Simulation summary

With rVV10, we obtain for CdAt$_{2}$ in R$\bar{3}$m a mean atomic volume of 39.4 Å3/atom.

Calculations on MnCo4Al5 in P4/mmm with CHGNet 0.3.0 (machine-learned potential) yield a mean atomic volume of 11.9 Å3/atom.

Calculations on Rh$_{2}$YMgSi$_{2}$ in C2/m with PET-OMat-S (machine-learned potential) yield a mean atomic volume of 17.0 Å3/atom.

With r2SCAN meta-GGA, we obtain for SbAlTe$_{3}$ in P$\bar{1}$ a mean atomic volume of 37.1 Å3/atom.

Calculations on Co4Pt5Cu in P4/mmm with EAM (force field) yield a mean atomic volume of 12.9 Å3/atom.

With r2SCAN meta-GGA, we obtain for Na$_{3}$HCl$_{2}$ in P$\bar{3}$m1 a mean atomic volume of 19.7 Å3/atom.

Calculations on FeNb$_{5}$ in P4/mmm with PET-OMat-S (machine-learned potential) yield a mean atomic volume of 17.1 Å3/atom.

Calculations on Hg$_{4}$BeMgS$_{6}$ in Cm with TPSS yield a mean atomic volume of 23.6 Å3/atom.

With r2SCAN meta-GGA, we obtain for Co$_{2}$Ge$_{3}$Si in Aem2 a mean atomic volume of 13.6 Å3/atom.

Calculations on Ga$_{2}$Pd$_{9}$Ta in I4/mmm with DFT (PBEsol) yield a mean atomic volume of 14.6 Å3/atom.

Calculations on OsCs$_{2}$O$_{2}$Cl$_{4}$ in I4/mmm with HSE06 hybrid DFT yield a mean atomic volume of 30.6 Å3/atom.

With DFT (PBEsol), we obtain for Mg2Zr6Co5Ru3 in Pm a mean atomic volume of 15.5 Å3/atom.

With PET-OMat-S (machine-learned potential), we obtain for Co$_{5}$MoTa$_{2}$ in Pmmm a mean atomic volume of 12.8 Å3/atom.

Calculations on Sn$_{4}$SeS$_{4}$ in I4/m with MACE-MPA-0 (machine-learned potential) yield a mean atomic volume of 25.6 Å3/atom.

With DFT (PBEsol), we obtain for K2InCl3 in Immm a mean atomic volume of 30.6 Å3/atom.

Calculations on SiC$_{2}$N$_{4}$ in Pn$\bar{3}$m with PET-MAD-S 1.6 (machine-learned potential) yield a mean atomic volume of 20.8 Å3/atom.

With DFT (PBEsol), we obtain for In$_{2}$V$_{3}$Ti in Amm2 a mean atomic volume of 16.1 Å3/atom.

Calculations on SnMgGe$_{2}$O$_{6}$ in C2/c with DFT (PBEsol) yield a mean atomic volume of 14.2 Å3/atom.

Calculations on Bi$_{2}$Li$_{3}$Na$_{2}$Cs in P3m1 with HSE06 hybrid DFT yield a mean atomic volume of 32.4 Å3/atom.

With r2SCAN meta-GGA, we obtain for MnAu5In in P4/mmm a mean atomic volume of 19.1 Å3/atom.

Calculations on In$_{2}$Ti$_{5}$Ta in I4/mmm with HSE06 hybrid DFT yield a mean atomic volume of 18.1 Å3/atom.

Calculations on niobium pentoxide in Pbam with BLYP yield a mean atomic volume of 18.1 Å3/atom. In experiments on Nb2O5 (C2/c), the volume is 11.91 Å³/atom (diffraction).

Calculations on Au$_{4}$Hf$_{3}$ in I4/mmm with DFT (PBEsol) yield a mean atomic volume of 18.5 Å3/atom.

With HSE06 hybrid DFT, we obtain for CaO in P63/mmc a mean atomic volume of 16.4 Å3/atom. Measurements on CaO (Fm-3m) find a volume of 13.94 Å³/atom (298 K, diffraction).

With r2SCAN+D3(BJ), we obtain for B4Te3SeS4 in P1 a mean atomic volume of 25.3 Å3/atom.

Calculations on potassium tantalate in P4mm with r2SCAN meta-GGA yield a mean atomic volume of 12.8 Å3/atom. In the lab, KTaO3 (Pm-3m) shows a volume of 12.69 Å³/atom (298 K, diffraction).

With PET-OMat-S (machine-learned potential), we obtain for Ga$_{3}$Al$_{3}$S$_{6}$TeSe$_{2}$ in Cm a mean atomic volume of 24.4 Å3/atom.

With PET-OMAD-S (machine-learned potential), we obtain for CdCuCsSe$_{2}$ in Cmme a mean atomic volume of 28.4 Å3/atom.

With WC, we obtain for BaCaY4O8 in F-43m a mean atomic volume of 16.6 Å3/atom.

Calculations on Rb3Te2Se in P3 with HSE06 hybrid DFT yield a mean atomic volume of 45.8 Å3/atom.

Calculations on InPt$_{2}$Sc$_{3}$ in P4/mmm with r2SCAN meta-GGA yield a mean atomic volume of 19.4 Å3/atom.

With r2SCAN meta-GGA, we obtain for Ga$_{2}$Pd$_{2}$La in P4/nmm a mean atomic volume of 19.6 Å3/atom.